Simulation summary

crystal  symmetry  case  measured  theory  remark  result
NbReSe2Te2  No. 10  -  -  rev-vdW-DF2  -  density 8.385 g/cc; mean nearest-neighbour (NN) spacing 2.627 Å; cell length a 5.875 Å; cell length b 3.432 Å; unit-cell edge length c 7.028 Å; cell angle beta (conventional cell) 104.7 deg
Heusler Co2MnGa  -  -0.75% axial strain in the [110] direction  -  DFT-PBE  -  density 8.651 g/cc; mean nearest-neighbour (NN) spacing 2.468 Å; shortest Ga nearest-neighbour distance 2.468 Å; first-shell Ga bond distance (max.) 2.477 Å; avg. transverse strain εT 0.235 %
Sn2Zn2Se3Te  P4/mmm  -  -  DFT (r2SCAN)  -  density 6.277 g/cc; mean nearest-neighbour (NN) spacing 2.867 Å; cell length a 5.734 Å; unit-cell edge length c 5.894 Å; average Zn-site bond length (6 nearest neighbors) 2.894 Å
NaPdSi2  Cmcm  -  -  DFT-PBE  -  density 4.170 g/cc; mean nearest-neighbour (NN) spacing 2.573 Å; cell length a 4.260 Å; cell length b 18.18 Å; unit-cell edge length c 3.816 Å; average Na-site bond length (10 nearest neighbors) 3.141 Å
Ga6O (gallium oxide)  No. 166  -  -  DFT (r2SCAN)  -  density 5.032 g/cc; mean nearest-neighbour (NN) spacing 2.104 Å; cell length a 7.350 Å; unit-cell edge length c 18.38 Å; avg. 1NN shell distance (Ga site) 2.480 Å
Sn2C5Si  R3m  -  -  DFT (r2SCAN)  -  density 5.441 g/cc; mean nearest-neighbour (NN) spacing 1.776 Å; cell length a 3.247 Å; unit-cell edge length c 32.65 Å; average C-site bond length (4 nearest neighbors) 1.925 Å
HfTi2Ta2N5 (hafnium titanium tantalum nitride)  No. 160  -  -  DFT-PBE  -  density 11.15 g/cc; mean nearest-neighbour (NN) spacing 2.181 Å; cell length a 3.093 Å; unit-cell edge length c 38.07 Å; average Ta-site bond length (6 nearest neighbors) 2.207 Å
ZB InAs  -  biaxial ε∥ = +2%, (110) plane  unstrained InAs (zincblende, F-43m): density 5.67 g/cm³ (300 K)  DFT-PBE  -  density 5.214 g/cc; mean nearest-neighbour (NN) spacing 2.687 Å; shortest In nearest-neighbour distance 2.687 Å; first-shell In bond distance (max.) 2.710 Å; lattice strain Δd/d0 of the (110) planes -1.259 %
CaRu2PAs  No. 107  -  -  DFT-PBEsol  -  density 6.928 g/cc; mean nearest-neighbour (NN) spacing 2.498 Å; cell length a 4.091 Å; unit-cell edge length c 9.973 Å; average Ru-site bond length (4 nearest neighbors) 2.363 Å
CaTi2SnO6 (calcium titanium tin oxide)  No. 225  -  -  DFT-PBEsol  -  density 5.022 g/cc; mean nearest-neighbour (NN) spacing 2.095 Å; cell length a 7.740 Å; average Ca-site bond length (12 nearest neighbors) 2.736 Å
ordered W0.5Mo0.5  No. 65  -  -  DFT-PBE  -  density 14.55 g/cc; mean nearest-neighbour (NN) spacing 2.742 Å; cell length a 3.174 Å; cell length b 4.499 Å; unit-cell edge length c 4.473 Å; average W-site bond length (8 nearest neighbors) 2.748 Å
HfSi5N8  F-43m  -  -  DFT-PBEsol  -  density 5.601 g/cc; mean nearest-neighbour (NN) spacing 1.858 Å; cell length a 7.995 Å; average Hf-site bond length (4 nearest neighbors) 1.961 Å
Ge3SSe2  I4/mmm  -  -  DFT-PBEsol  -  density 5.448 g/cc; mean nearest-neighbour (NN) spacing 2.703 Å; cell length a 3.886 Å; unit-cell edge length c 16.47 Å; average Ge-site bond length (6 nearest neighbors) 2.747 Å
GeSb4S4  No. 164  -  -  rev-vdW-DF2  -  density 5.121 g/cc; mean nearest-neighbour (NN) spacing 2.756 Å; cell length a 4.001 Å; avg. 1NN shell distance (S site) 2.789 Å
Ga6P5As  C222  -  -  DFT (r2SCAN)  -  density 4.351 g/cc; mean nearest-neighbour (NN) spacing 2.367 Å; cell length a 5.484 Å; cell length b 16.44 Å; unit-cell edge length c 5.485 Å; average Ga-site bond length (4 nearest neighbors) 2.375 Å
ordered Ba0.5Ca0.5Mg2Bi2  No. 10  -  -  DFT-PBEsol  -  density 5.844 g/cc; mean nearest-neighbour (NN) spacing 3.012 Å; cell length a 7.918 Å; cell length b 4.807 Å; unit-cell edge length c 8.291 Å; cell angle beta (conventional cell) 90.30 deg
ordered MgHf0.5Ti0.5O3  No. 123  -  -  DFT-PBEsol  -  density 5.071 g/cc; mean nearest-neighbour (NN) spacing 2.069 Å; cell length a 3.945 Å; unit-cell edge length c 7.806 Å; average Mg-site bond length (12 nearest neighbors) 2.783 Å
MoWAl intermetallic  No. 107  -  -  DFT-PBEsol  -  density 11.09 g/cc; mean nearest-neighbour (NN) spacing 2.673 Å; cell length a 3.228 Å; unit-cell edge length c 8.818 Å; average W-site bond length (14 nearest neighbors) 2.888 Å
Mn3Ag2Cu intermetallic  No. 156  -  -  DFT-PBE  doubtful  density 8.231 g/cc; mean nearest-neighbour (NN) spacing 2.667 Å; cell length a 2.796 Å; unit-cell edge length c 26.47 Å; average Mn-site bond length (12 nearest neighbors) 2.738 Å
AlIn5N6 (aluminum indium nitride)  No. 157  -  -  DFT-PBE  -  density 6.314 g/cc; mean nearest-neighbour (NN) spacing 2.063 Å; cell length a 6.064 Å; unit-cell edge length c 5.657 Å; average In-site bond length (4 nearest neighbors) 2.184 Å
scheelite-type CeGeO4  -  -  a = 5.045, c = 11.167 Å (scheelite)  DFT-PBEsol  -  density 6.423 g/cc; mean nearest-neighbour (NN) spacing 1.868 Å; cell length a 5.068 Å; unit-cell edge length c 11.14 Å; average Ge-site bond length (6 nearest neighbors) 2.137 Å
Pb2BiTaO6 (lead bismuth tantalum oxide)  No. 123  -  -  DFT-PBEsol  -  density 9.988 g/cc; mean nearest-neighbour (NN) spacing 2.223 Å; cell length a 4.206 Å; unit-cell edge length c 8.463 Å; average Ta-site bond length (2 nearest neighbors) 1.932 Å
Cr3Ir  Pm-3n  -0.8% uniaxial strain along [110]  -  DFT (r2SCAN)  -  density 11.87 g/cc; mean nearest-neighbour (NN) spacing 2.364 Å; shortest Cr nearest-neighbour distance 2.293 Å; first-shell Cr bond distance (max.) 2.830 Å; avg. transverse strain εT 0.279 %
Sc3GaAl2N6 (scandium gallium aluminum nitride)  No. 8  -  -  DFT (r2SCAN)  -  density 3.768 g/cc; mean nearest-neighbour (NN) spacing 1.949 Å; cell length a 11.92 Å; cell length b 3.339 Å; unit-cell edge length c 7.785 Å; cell angle beta (conventional cell) 103.0 deg
SbGaN2  P3m1  -  -  DFT-PBE  -  density 5.353 g/cc; mean nearest-neighbour (NN) spacing 2.033 Å; cell length a 3.264 Å; unit-cell edge length c 7.380 Å; average Sb-site bond length (4 nearest neighbors) 2.441 Å
FeCoPdNi intermetallic  No. 25  -  -  DFT-PBE  -  density 9.413 g/cc; mean nearest-neighbour (NN) spacing 2.540 Å; cell length a 3.689 Å; cell length b 3.695 Å; unit-cell edge length c 10.87 Å; average Co-site bond length (12 nearest neighbors) 2.562 Å
ordered CoPdSi0.5Ge0.5  No. 156  -  -  DFT-PBEsol  -  density 9.397 g/cc; mean nearest-neighbour (NN) spacing 2.383 Å; cell length a 4.000 Å; unit-cell edge length c 5.500 Å; avg. 1NN shell distance (Pd site) 2.704 Å
Heusler MnPd2Ge  -  -  a = 6.174 Å (L2_1, additional phase present)  DFT-PBEsol  -  density 9.863 g/cc; mean nearest-neighbour (NN) spacing 2.650 Å; cell length a 6.120 Å; average Pd-site bond length (8 nearest neighbors) 2.650 Å
bridgmanite (MgSiO3)  Pnma  -  density 4107 kg/m³ (perovskite, 290 K, high-pressure phase, value at zero pressure), a = 4.944, b = 6.915, c = 4.79 Å (single crystal, 297 K, single-crystal X-ray diffraction, on the paper's own axes)  DFT-PBEsol  -  density 4.066 g/cc; mean nearest-neighbour (NN) spacing 1.840 Å; cell length a 4.946 Å; cell length b 6.920 Å; unit-cell edge length c 4.792 Å; min. NN distance for Mg 2.022 Å
trogtalite (CoSe2)  -  -  density 7.1618 g/cm³ (300 K), a = 5.85 Å (C2 (pyrite type))  DFT-PBEsol  -  density 7.644 g/cc; mean nearest-neighbour (NN) spacing 2.371 Å; cell length a 5.733 Å; average Co-site bond length (6 nearest neighbors) 2.371 Å
AuTlH4 (gold thallium hydride)  No. 65  -  -  rev-vdW-DF2  -  density 8.467 g/cc; mean nearest-neighbour (NN) spacing 1.873 Å; cell length a 6.922 Å; unit-cell edge length c 3.192 Å; average Tl-site bond length (2 nearest neighbors) 2.455 Å
HgTiN2 (mercury titanium nitride)  No. 194  -  -  DFT-PBEsol  -  density 7.075 g/cc; mean nearest-neighbour (NN) spacing 2.079 Å; cell length a 3.186 Å; unit-cell edge length c 14.76 Å; average Hg-site bond length (6 nearest neighbors) 3.186 Å